DFT results

* BaSi2-type SrGe2: r²SCAN volume per atom 27 Å^3/atom; vs experiment: SrGe2 (P-3m1): volume = 25.11 Å³/atom (diffraction)
* SrPbSe2 [P4/mmm]: r²SCAN+rVV10 volume per atom 30 Å^3/atom
* Bi8Cd16NbSb7O48 [No. 146]: r²SCANh volume per atom 14 Å^3/atom
* YCuS2 [P3m1]: r²SCAN volume per atom 20 Å^3/atom; vs experiment: YCuS2 (Pnma): volume = 21.06 Å³/atom (diffraction)
* TlBiP2S6 [No. 4]: r²SCAN+rVV10 volume per atom 24 Å^3/atom; vs experiment: volume = 23.81 Å³/atom (273 K, diffraction)
* Sr16Mn7RuMo8O48 [P-1]: r²SCAN+U volume per atom 13 Å^3/atom
* CaCu2S2 [No. 164]: r²SCAN+rVV10 volume per atom 17 Å^3/atom
* ScTiGe4 [No. 38]: r²SCAN+rVV10 volume per atom 17 Å^3/atom
* Mg2Si2AsP3 [C2]: r²SCAN volume per atom 21 Å^3/atom
* orthorhombic CeVO3: r²SCAN volume per atom 12 Å^3/atom; vs experiment: volume = 11.87 Å³/atom (diffraction)
* Pd5Se2 [No. 15]: r²SCAN volume per atom 16 Å^3/atom
* CIPS (CuInP2S6): r²SCAN+rVV10 volume per atom 21 Å^3/atom